crystal	symmetry	system	observed	functional	remark	volume [Å³/atom]
In2Al5As4Sb3	R3m	-	-	r²SCAN	-	27.1
Ba3Sr3Pb2SbGe3	C2	-2% biaxial strain in the (010) plane	-	SevenNet-l3i5 (machine-learned potential)	-	35.2
CaHfNb2O8	I-4m2, #119	-	-	GGA-PBEsol	-	13.5
Sc8AsPBi6	Immm, #71	(100) in-plane biaxial strain of +0.5%	-	r²SCAN	-	25.4
Ti2W2Cu3	P3m1, #156	-	-	r²SCAN	-	14.0
V3C	Pnma, #62	-	-	GFN1-xTB (tight binding)	doubtful: it relaxed to a cell whose proportions differ from the given one's by over 8%	11.6
MoPt3	R-3m, #166	-	-	EAM (force field)	-	15.2
C4H4N8O2	P2_1/c, #14	under 4.5 GPa pressure	C4H4N8O2 (P21/c) at ambient pressure: volume 10.03 Å³/atom (153 K, diffraction)	rVV10	-	8.6